Computed values

When Ti2Pt2CuPdAu2 [P-4m2] (2 + 2 superlattice) is calculated with OFR2, the theoretical band gap is 0.00 eV. When orthorhombic W$_2$SiGe$_3$ [Amm2] is calculated with M06-SX, the theoretical band gap is 0.00 eV. We ran evGW0@PBEsol on BeMgCdSSe2 [Pmm2] (1 + 1 superlattice) and found that its theoretical band gap is 2.90 eV. We ran HSE03 on Zn2In2As2SeS [Pm] (2 + 2 superlattice) and found that its theoretical band gap is 0.77 eV. When HfTiCl6 [P-31m] is calculated with LDA, the theoretical band gap is 0.00 eV. When delafossite AgScO$_2$ [R$\bar{3}$m] is calculated with HISS, the theoretical band gap is 4.31 eV. Measurements on it find an optical gap of 3.8 eV (powder, diffuse reflectance). We ran HSE on ZrMnZn3Cu [R3m] and found that its theoretical band gap is 0.00 eV. When tetragonal Hf$_2$Zr$_2$MnFe$_3$ intermetallic [P4mm] (2/2 SL) is calculated with HSE, the theoretical band gap is 0.00 eV.